| compound | symmetry | system | functional | average volume per atom [Å³/atom] | experimental value |
|---|---|---|---|---|---|
| GaZnCuIr | I-4m2, no. 119 | ε_biax = +1.2% in the (001) plane | DFT-PBEsol | 13.3 | - |
| tetragonal strontium stannate | - | - | GAM | 13.9 | SrSnO3 (Pnma): volume 13.07 Å³/atom (diffraction) |
| RuNb | P4/nmm, no. 129 | - | DFT-r2SCAN | 16.0 | RuNb (P4/mmm): volume 15.21 Å³/atom (diffraction) |
| Cu₂SrO₂ | I4₁/amd, no. 141 | ε_biax = -1% in the (100) plane | DFT-HSE06 | 14.7 | - |
| Ti2VPtN | P4/mmm | -1% biaxial strain in the (110) plane | PET-OMAD-S (machine-learned potential) | 12.6 | - |
| KSiN₅O₂ | P2₁/c, no. 14 | - | DFT-PBEsol | 15.8 | - |
| C2H6N10S2 | P-1 | at 3 GPa | HSE06+D3(BJ) | 9.4 | - |
| Hf2Sn3S6Se4 | P3m1 | at 1 GPa | HSE06+D3 | 23.3 | - |
| AlZn₇ | Fm-3m, no. 225 | - | DFT-PBEsol | 14.5 | - |
| TaMoN2 | Pmma | - | DFT-r2SCAN | 10.3 | - |
| AuCuAg₁₂ | Cmmm, no. 65 | - | DFT-r2SCAN | 16.9 | - |
| InAu₈ | I4/mmm, no. 139 | - | DFT (LDA) | 17.1 | - |
| SFMO | P4/mmm, no. 123 | - | DFT-PBEsol | 12.1 | Sr2FeMoO6 (I4/mmm): volume 12.28 Å³/atom (diffraction) |
| Ge₅S₂SeTe₂ | C2/m, no. 12 | - | DFT-PBEsol | 22.0 | - |
| NiBaCl₆ | R-3m, no. 166 | external pressure of 2 GPa | BEEF-vdW | 24.3 | - |
| NbLu₂YO₇ | Cmcm, no. 63 | - | DFT-r2SCAN | 12.7 | - |
| Hf₄C₃N | Cmmm, no. 65 | - | rMS-RPBEl | 12.2 | - |
| GaIn₂La₃ | P-3m1, no. 164 | ε_biax = +0.8% in the (11-20) plane | r²SCAN+rVV10 | 29.4 | - |
| Al₂Cr₃NbC₂ | P3m1, no. 156 | ε_biax = -2% in the (0001) plane | DFT-HSE06 | 11.3 | - |
| AlAg₂ | Pmmn, no. 59 | ε_biax = -0.5% in the (001) plane | DFT (LDA) | 15.6 | - |
| phosphorus pentachloride | P2₁/c, no. 14 | - | rVV10 | 27.0 | - |
| AuCuBa₄Sb₂ | P4/mmm, no. 123 | - | DFT-PBEsol | 33.5 | - |
| krypton | Fm-3m, no. 225 | - | HSE06+D3 | 54.6 | - |
| Mg₄CdS₃Te₂ | Imm2, no. 44 | - | mBEEF | 27.0 | - |
| Zn₃HgSTe₃ | R3m, no. 160 | ε_biax = -0.75% in the (0001) plane | MS-B86bl | 27.9 | - |
| NbV2C | Cmcm | - | rev-vdW-DF2 | 11.9 | - |
| C10H6I2N2O4 | P-1 | - | r²SCAN+D3(BJ) | 13.1 | - |
| Sn4Ge2Se3Te3 | P2/m | - | DFT-r2SCAN | 27.8 | - |
| Sn₂Pb₅S₇ | Immm, no. 71 | - | DFT-r2SCAN | 26.1 | - |
| AuPbTeF | P4/nmm | - | DFT-r2SCAN | 22.3 | - |
| GaLa₂Te | Cmcm, no. 63 | - | DFT-HSE06 | 31.3 | - |
| Mg8SeTe7 | Pmm2 | - | DFT-PBEsol | 32.3 | - |